Computed values

| Formula | Space group | Case | Theory | Remark | Result | experiment |
|---|---|---|---|---|---|---|
| TaZrC2 | P4/mmm | - | LDA | - | cell volume per atom 12 Å3/atom | - |
| LaNbSi2 | Pmn21 | - | PET-MAD-S 1.6 (machine-learned potential) | - | lowest zone-centre optic mode frequency (negative when imaginary) 96.51 1/cm | - |
| Cd2ZnSe3 | Imm2 | - | r²SCAN | - | heat of formation -0.8 eV/atom | - |
| Tl2As2SnS6 | P-3 | +2.4% biaxial strain in the (0001) plane | GW (G0W0@PBE) | - | calculated direct band gap 1.455 eV | unstrained Tl2As2SnS6 (P-3): band gap = 1.68 eV (powder, diffuse reflectance) |
| W₂MoO₉ | Cmmm, No. 65 | -1% equibiaxial strain in (010) | PET-MAD-S 1.6 (machine-learned potential) | - | cell volume per atom 15 Å3/atom | - |
| SnGeCO | R3m, No. 160 | - | PBE+D3(BJ) | - | heat of formation 0.1 eV/atom | - |
| glaserite-type K₁.₅Na₀.₅CrO₄ | - | uniaxial strain ε = -2% along [0001] | PBE | without LO-TO splitting | ω_max(Γ) 966 1/cm | unstrained K1.5Na0.5CrO4 (P-3m1): highest zone-centre phonon = 943.5 cm⁻¹ (powder, 297 K, infrared absorption) |
| TiCrO₂Br₂ | Pmm2, No. 25 | in the unit cell of TiCrO₂Cl₂ | HSEsol | - | largest single-site spin moment (m_max) 2.543 Bohr magnetons | - |